Calculated properties

[DFT-HSE06] SnSb₂Se₂Te₂ in R3m, 2D slab, 1 monolayer: calculated Eg = 0.59 eV
[DFT-PBEsol] ZrMoP in P6̄2m, (101̄0) slab, 17.9 Å slab: calculated Eg = 0.00 eV
[HSE06+D3(BJ)] Bi₂Sb₂Se₃Te₃ in Pm, 2D slab, 2-layer: calculated Eg = 0.57 eV
[rVV10] rutile-type SiO₂, (110) slab, 5.9 Å slab: calculated Eg = 4.06 eV [experiment: bulk SiO2 (P42/mnm): optical gap = 8.75 eV (single crystal, 290 K, optical absorption threshold)]
[DFT (LDA)] BN in P-6m2: calculated Eg = 4.19 eV [experiment: optical gap = 6.04 eV (deep-UV cryogenic micro-photoluminescence of the exciton)]
[HSE06@PBE] GaN, (101̄0) slab, 8.3 Å slab: calculated Eg = 2.86 eV [experiment: bulk GaN (2H, P63mc): band gap = 3.4 eV]
[DFT (LDA)] CsPbBr₃ in I4/mcm, (100) slab, 15.9 Å slab: calculated Eg = 1.94 eV
[DFT (LDA)] beta-Si₃N₄ in P6₃/m: calculated Eg = 3.99 eV [experiment: Si3N4 (amorphous): band gap = 5.0 eV (stoichiometric)]